Computed values

GGA-PBE run on Li2MnF6 (space group P-31c), ferromagnetic configuration finished: lattice constant a = 4.999 Å, lattice constant c = 9.016 Å, density = 3.111 g/cm³, mean distance to the nearest neighbour = 1.890 Å
rev-vdW-DF2 run on SnO (space group Pnma) finished: density = 5.829 g/cm³, mean distance to the nearest neighbour = 2.146 Å, lattice constant a = 11.86 Å, lattice constant b = 3.380 Å, lattice constant c = 3.829 Å, mean distance from the O site to its 3 nearest neighbours = 2.167 Å; vs expt.: SnO (P4/nmm): density = 6.4465 g/cm³ (273 K, specific gravity, calcined at 300 C)
PW91 run on ordered Ti0.5Zr0.5O2 (space group Cmmm) finished: volume = 12 Å³/atom
PET-OMat-S (machine-learned potential) run on Au4InGe (space group P-6m2) finished: formation energy = 0.0 eV/atom
WC run on Rb2CaH2Cl2 (space group P4/mmm), fixed K2CaH2Cl2 cell finished: mean electron effective mass = 0.86 m_e
GW (G₀W₀@PBE) run on Ru2GeSi (space group P21), +0.8% uniaxial strain along [010] (remark: doubtful: the step to a band edge, which was taken from another method's bands, may not hold here) finished: calculated band gap = 0.3 eV; vs expt.: unstrained RuSi0.5Ge0.5 (alloy, P213): band gap = 0.2 eV (electrical transport)
PET-MAD-S 1.6 (machine-learned potential) run on LaHgAl3 (space group I4mm) finished: volume = 22 Å³/atom
optB88-vdW run on ordered Si0.5Ge0.5 (space group F-43m), fixed SiSn cell finished: longitudinal speed of sound in a polycrystal = 4.490 km/s, transverse speed of sound in a polycrystal = 3.369 km/s, elastic Debye temperature = 353.3 K
PET-OMAD-S (machine-learned potential) run on Ta3Ge2Si (space group P-3m1) finished: lowest optical phonon at the zone centre (negative if imaginary) = 58.18 cm⁻¹
GGA-PBE run on ordered Ge0.5Si2.5N4 (space group Pm), +3% uniaxial deformation along [010] finished: longest distance from Si to its first shell of neighbours = 1.792 Å, mean transverse strain = -0.554 %
WC run on La4B2N5 (space group C2/m), +1.6% axial strain along [100] at fixed cross-section finished: density of states within about 0.4 eV of the Fermi level = 0.145 states/eV per atom
HSE06@PBE run on ordered Ga0.75Al0.25N (space group P3m1), +1% uniaxial deformation along [0001] finished: calculated smallest direct gap = 3.287 eV; vs expt.: Ga0.75Al0.25N (alloy, P63mc): band gap = 3.95 eV (film, 106 nm, 300 K, spectroscopic ellipsometry)
GGA-PBE run on PbNb2O6 (space group R3), +0.5% biaxial strain in the (0001) plane finished: calculated smallest direct gap = 2.778 eV
r²SCAN run on ordered Sc0.5In0.5N (space group C2/m) finished: calculated band gap = 1.6 eV
r²SCAN run on CaPbC2O6 (space group R-3) finished: formation energy = -2.0 eV/atom
GGA-PBEsol run on ordered CsCl0.5Br0.5 (space group P4/mmm) (remark: without LO-TO splitting) finished: highest zone-center phonon frequency = 94 cm-1